Calculated properties

ordered Si0.25Ge0.75 in P-4m2 by SevenNet-l3i5 (machine-learned potential) (remark: without LO-TO splitting) -> maximum zone-center phonon frequency (no LO-TO splitting) 339 1/cm
AgCuPdGe (silver copper palladium germanide) in F-43m by DFT (PBEsol) (remark: without LO-TO splitting) -> maximum zone-center phonon frequency (no LO-TO splitting) 173 1/cm
ordered InP0.5As0.5 in P-4m2, +4.5% shear strain between [001] and [100] by DFT (PBEsol) (remark: without LO-TO splitting) -> maximum zone-center phonon frequency (no LO-TO splitting) 299 1/cm
Cs2YAsSe in P-6m2, +2.4% uniaxial strain along [11-20], other dimensions held by PET-OMat-S (machine-learned potential) (remark: doubtful: it relaxed to a cell whose proportions differ from the given one's by over 8%; without LO-TO splitting) -> maximum zone-center phonon frequency (no LO-TO splitting) 206 1/cm
Ca2ZrTiO6 (calcium zirconium titanium oxide) in Amm2 by DFT (PBEsol) (remark: without LO-TO splitting) -> maximum zone-center phonon frequency (no LO-TO splitting) 800 1/cm
YAlO3 (yttrium aluminum oxide) in R-3c, -1.2% uniaxial strain along [0001] by PET-OMat-S (machine-learned potential) (remark: without LO-TO splitting) -> maximum zone-center phonon frequency (no LO-TO splitting) 747 1/cm
InAl5As6 (indium aluminum arsenide) in P3m1, +3.6% shear strain between [1-100] and [11-20] by DFT (PBEsol) (remark: without LO-TO splitting) -> maximum zone-center phonon frequency (no LO-TO splitting) 379 1/cm
SnPbS2 (tin lead sulfide) in P4/mmm, +1.5% shear strain between [110] and [001] by DFT (PBEsol) (remark: without LO-TO splitting) -> maximum zone-center phonon frequency (no LO-TO splitting) 145 1/cm
ZB InAs, +2.25% shear strain between [001] and [110] by DFT (PBEsol) (remark: without LO-TO splitting) -> maximum zone-center phonon frequency (no LO-TO splitting) 210 1/cm [expt.: unstrained InAs (F-43m): highest zone-centre phonon 215 cm⁻¹ (polycrystal, far-infrared reflectivity)]
ordered Sn0.5Ge0.25Si0.25 in P-4m2, -0.5% biaxial strain in the (001) plane by DFT (PBEsol) (remark: without LO-TO splitting) -> maximum zone-center phonon frequency (no LO-TO splitting) 326 1/cm
Ba-Pd compound BaPd5 in P6/mmm by DFT-LDA (remark: without LO-TO splitting) -> maximum zone-center phonon frequency (no LO-TO splitting) 240 1/cm
Nb5Pt3Si8 (niobium platinum silicide) in Pm by PET-OMAD-S (machine-learned potential) (remark: without LO-TO splitting) -> maximum zone-center phonon frequency (no LO-TO splitting) 451 1/cm
ZnSiO3 in Cm by MACE-MPA-0 (machine-learned potential) (remark: doubtful: it relaxed to a cell whose proportions differ from the given one's by over 8%; without LO-TO splitting) -> maximum zone-center phonon frequency (no LO-TO splitting) 934 1/cm
Ir-Rh compound IrRh in P4/mmm, -0.75% biaxial strain in the (001) plane by vdW-DF-cx (remark: without LO-TO splitting) -> maximum zone-center phonon frequency (no LO-TO splitting) 224 1/cm
ordered AlP0.8As0.2 in Imm2 by GFN1-xTB (tight binding) (remark: without LO-TO splitting) -> maximum zone-center phonon frequency (no LO-TO splitting) 410 1/cm
ZnGeN2 in R3m by DFT (PBEsol) (remark: without LO-TO splitting) -> maximum zone-center phonon frequency (no LO-TO splitting) 767 1/cm [expt.: ZnGeN2 (Pna21): highest zone-centre phonon 785.9 cm⁻¹ (single crystal, polarized micro-Raman)]
Sn2AlTaO6 in P4/mmm by MACE-MPA-0 (machine-learned potential) (remark: without LO-TO splitting) -> maximum zone-center phonon frequency (no LO-TO splitting) 648 1/cm
CaC2 (calcium carbide) in I4/mmm by PET-OMAD-S (machine-learned potential) (remark: without LO-TO splitting) -> maximum zone-center phonon frequency (no LO-TO splitting) 1856 1/cm [expt.: highest zone-centre phonon 1864 cm⁻¹ (powder, Raman at room temperature)]
Cd3Se2Te in Cmc21, -3.6% uniaxial strain along [100] by bond-order (force field) (remark: without LO-TO splitting) -> maximum zone-center phonon frequency (no LO-TO splitting) 230 1/cm
wurtzite Si0.5Ge0.5, +1.2% uniaxial strain along [11-20] by DFT-LDA (remark: without LO-TO splitting) -> maximum zone-center phonon frequency (no LO-TO splitting) 412 1/cm [expt.: Si0.5Ge0.5 (diamond-type random alloy, Fd-3m): highest zone-centre phonon 490 cm⁻¹ (film, 300 K, Raman scattering)]
CoPd3Ge2Si2 in Pm by MACE-MPA-0 (machine-learned potential) (remark: without LO-TO splitting) -> maximum zone-center phonon frequency (no LO-TO splitting) 303 1/cm
W-Cu-Al compound WCuAl10 in R-3 by PET-OMat-S (machine-learned potential) (remark: without LO-TO splitting) -> maximum zone-center phonon frequency (no LO-TO splitting) 379 1/cm
Ca2CdZnO4 (calcium cadmium zinc oxide) in P4/mmm by SevenNet-0 (machine-learned potential) (remark: without LO-TO splitting) -> maximum zone-center phonon frequency (no LO-TO splitting) 419 1/cm
SnS2 (tin sulfide) in Fd-3m, +1% uniaxial strain along [110] by DFT (r2SCAN) (remark: without LO-TO splitting) -> maximum zone-center phonon frequency (no LO-TO splitting) 321 1/cm [expt.: unstrained SnS2 (P-3m1): highest zone-centre phonon 339 cm⁻¹ (single crystal, room-temperature far-infrared reflectivity)]